N2TaW (space group P3m1), +1% isotropic strain within the (11-20) plane by GGA-PBE -> V/N 12.7 Å3/atom
LiInCo4Se8 (space group F-43m) by r²SCAN -> V/N 19.5 Å3/atom
Hg3S2Se (space group Cm) by MACE-MPA-0 (machine-learned potential) -> V/N 28.4 Å3/atom
ilmenite nickel titanium oxide by SevenNet-l3i5 (machine-learned potential) -> V/N 10.4 Å3/atom [observed: volume = 10.11 Å³/atom (diffraction)]
Cu4MgS4Se (space group R3m) by PW91 -> V/N 19.7 Å3/atom
CGe5Si2 (space group P3m1), -1% isotropic strain within the (0001) plane by DFT-LDA -> V/N 18.6 Å3/atom
MoReS4 (space group P-6m2) by r²SCAN+rVV10 -> V/N 18.1 Å3/atom
černýite (CCdTS) by GGA-PBEsol -> V/N 20.8 Å3/atom